Simulation summary

Compound  Space group  Case  Theory  Volume [A^3/atom]  expt.
VMgI4  R-3m  uniaxial [11-20] strain of +1.2%  rVV10  33.7  -
Mn3Fe2RuNi3Ga3  Imm2  -  r²SCAN  12.0  -
diindium pentatelluride  I4/m  -4.5% (001) biaxial strain  r²SCAN  33.4  unstrained In2Te5 (C2/c): volume = 35.19 Å³/atom (diffraction)
Ni2NbSi2  I4/mmm  -  N12  12.7  -
Sn2MgSb2  Cmc2_1  -  r²SCAN  29.3  -
BeZn2Se3  P3m1  -  PBEsol  20.5  -
Ge2Si  P-62m  -  r²SCAN  17.9  -
GaCd2AgTe4  I-42m  -0.5% (001) biaxial strain  HSE06  33.0  -
PtCs2H2  I4/mmm  -  r2SCAN+SOC  26.3  -
ZnGa2SeSTe2  P1  -  MACE-MPA-0+D3(BJ) (machine-learned potential)  26.2  -
Al2WTi3  P4/mmm  -  HISS  15.9  -
SnHfS2Se2  P-3m1  -1% (0001) biaxial strain  rev-vdW-DF2  23.5  -
AlCuNi2  I4/mmm  -1% (001) biaxial strain  rev-vdW-DF2  11.4  -
Al2Ti  Cmmm  -  rev-vdW-DF2  15.9  volume = 16.09 Å³/atom (diffraction)
Ni2ZrMg  P4/mmm  -  HSE06  15.6  -
MgSr5Se5S  Cm  -  PBEsol  27.7  -
Sn3Ge2  Imm2  at 2 GPa  PBEsol  28.8  -
ZnRh2Ir  Cmmm  -  r²SCAN  13.8  -
BiMgNa  F-43m  -  AM05  29.7  -
lunar caustic  R-3c  -  SevenNet-l3i5 (machine-learned potential)  14.0  AgNO3 (Pbca): volume = 12.97 Å³/atom (diffraction)
In2Au  R-3m  -  HSE06  24.1  In2Au (Fm-3m): volume = 22.91 Å³/atom (diffraction)
Nb  Im-3m  +0.75% uniaxial strain along [001]  vdW-DF2  19.2  unstrained Nb (Im-3m): volume = 17.98 Å³/atom (diffraction)
MnNb2  I4/mmm  -  r²SCAN  15.6  -
CsRb2InBr4  P2/m  -  vdW-DF-cx  40.9  -